Simulation summary

Compound	Symmetry	System	Theory	Remark	Result	observed
F2 Mn1 S6	C2/m, #12	-	r²SCAN+rVV10	-	lattice constant a 8.937 Å; b 10.46 Å; cell length c 3.545 Å; density 2.858 g/cm3; average nearest-neighbor distance ⟨dNN⟩ 2.088 Å; lattice angle β of the conventional cell 90.33 deg	-
ScAl3N4	R3m	-2.25% biaxial strain in the (11-20) plane	MACE-MPA-0 (machine-learned potential)	-	strain energy per atom 12.03 meV atom⁻¹; average in-plane stress (tensile positive) -7.116 GPa	-
C11H12FIN4O3	P1, #1	under 2 GPa	LDA	doubtful	me* 1.71 m_e	-
Br6 Li2 Sn1	P-31m, #162	-	rev-vdW-DF2	-	volume 27.0 Å³/atom	-
In1 Sb1 Sn1	R3m, #160	-	PET-OMAD-S (machine-learned potential)	without LO-TO splitting	highest optical phonon frequency at Γ 128 cm⁻¹	-
Gd1 H3	P6_3/mmc, #194	-	mBEEF	-	volume 10.1 Å³/atom	Gd1 H3 (P-3c1): volume = 10.13 Å³/atom (diffraction)
HfTiAu8Zn6	Cmmm	+2.4% uniaxial strain along [100]	r2SCAN	-	lattice constant a 6.948 Å; b 12.98 Å; cell length c 5.792 Å; density 13.95 g/cm3; average nearest-neighbor distance ⟨dNN⟩ 2.746 Å; distance from gold to the closest atom in its first coordination shell 2.714 Å	-
Hg1 Li2 S1 Se3 Si1	Cm, #8	-	LDA	-	calculated band gap 1.10 eV	-